First-principles data

Q: What does DFT (PBEsol) give for beta-pyrochlore CsOs2O6?
A: The spin moment of osmium is 0.00 Bohr magnetons.

Q: What does r2SCAN meta-GGA give for KOs2O6 (space group No. 227)?
A: The spin moment of osmium is 0.66 Bohr magnetons.

Q: What does optB86b-vdW give for orthorhombic perovskite NaOsO3?
A: The spin moment of osmium is 0.70 Bohr magnetons.
As measured, NaOsO3 (Pnma) has an ordered moment of 1 μB (perovskite, for Os).

Task: estimate the MS2 result for hexagonal Laves phase YOs2.
Answer: spin moment of osmium 0.00 Bohr magnetons

Task: estimate the optB88-vdW result for LiCa3OsO6 (space group No. 167).
Answer: spin moment of osmium 1.22 Bohr magnetons
Experiment gives LiCa3OsO6 (R-3c) an ordered moment of 2.2 μB (for Os, neutron powder diffraction).

Q: What does DFT-LDA give for LaOs2 (space group P63/mmc)?
A: The spin moment of osmium is 0.00 Bohr magnetons.

Task: estimate the r2SCAN+D4 result for hexagonal Laves phase ScOs2.
Answer: spin moment of osmium 0.00 Bohr magnetons

Q: What does optB88-vdW give for osmium dioxide (OsO2) (space group No. 136)?
A: The spin moment of osmium is 0.00 Bohr magnetons.